Compound, Symmetry, measured, Theory, Volume [A^3/atom]
CaMg2Sb2, P-3m1, volume = 28.51 Å³/atom (diffraction), PET-OMat-S (machine-learned potential), 28.9